Q: What does DFT (LDA) give for Zr5Cd2C3 (R-3m)?
A: The mean atomic volume is 16 A^3/atom.

Task: estimate the DFT-PBEsol result for monoclinic Al5Te6 (C2/m).
Answer: ρ 5.386 g/cc, average nearest-neighbor distance 2.794 Å, a-axis lattice constant 6.988 Å, unit-cell parameter b 12.08 Å, c-axis lattice parameter 6.991 Å and conventional-cell β 109.7 deg

Q: What does DFT-r2SCAN give for orthorhombic Ga2AlB2As5 (Imm2)?
A: The calculated minimum direct band gap is 0.833 eV.

Task: estimate the PET-OMAD-S (machine-learned potential) result for Be2CdHgSe4 (I-42m).
Answer: enthalpy of formation -0.5 eV/atom

Task: estimate the r²SCAN+D4 result for C7H5NS5 (P-1).
Answer: calculated band gap 1.2 eV

Task: estimate the DFT-HSE06 result for NbSn2Se2Te4 (P3m1).
Answer: calculated band gap 0.0 eV

Task: estimate the WC result for orthorhombic Ti5Al (Cmmm) (remark: doubtful: the average over energy may be far from the value at the Fermi level itself, and can even change the other way).
Answer: density of states within about 0.2 eV of the Fermi energy 1.307 states/eV per atom

Q: What does DFT-PBEsol give for monoclinic ordered MgS0.4Se0.2Te0.4 (C2/m)?
A: The calculated band gap is 0.6 eV.

Task: estimate the v2-sregTM result for tetragonal ordered Ba0.5Ca0.5NbO3 (P4/mmm).
Answer: density of states within about 0.2 eV of the Fermi energy 0.259 states/eV per atom

Q: What does DFT-PBEsol give for Ga2F3 (C2/m)?
A: The enthalpy of formation is -2.0 eV/atom.

Q: What does DFT-r2SCAN give for cubic Sr2MnReO6 (Fm-3m) (at 8 GPa) (remark: doubtful)?
A: The a-axis lattice constant is 7.735 Å, the ρ is 7.353 g/cc, the average nearest-neighbor distance is 2.084 Å, the d_min(Sr–first shell) is 2.735 Å, the longest Sr–neighbour distance in the first coordination sphere is 2.735 Å and the relative volume change is -6.835 %.

Task: estimate the N12 result for orthorhombic TaW2Ga (Ama2) (lattice parameters set to TaW2Sn values).
Answer: density of states within about 0.2 eV of the Fermi energy 0.452 states/eV per atom

Task: estimate the DFT-HSE06 result for tetragonal NdPd2Sn2 (I4/mmm) (remark: doubtful: the cell isn't fully relaxed).
Answer: mean atomic volume 23 A^3/atom

Task: estimate the DFT-PBEsol result for Cu3AsS4 (P-43m) (+3% uniaxial strain along [001], other dimensions held).
Answer: calculated band gap 0.0 eV
Measurements on unstrained Cu3AsS4 (Pmn21) find a band gap of 1.36 eV.

Q: What does DFT-HSE06 give for orthorhombic Ta3Mo5 (Imm2)?
A: The density of states within about 0.2 eV of the Fermi energy is 0.404 states/eV per atom.

Task: estimate the DFT (LDA) result for monoclinic BeMgHgSe3 (Cm).
Answer: calculated minimum direct band gap 1.079 eV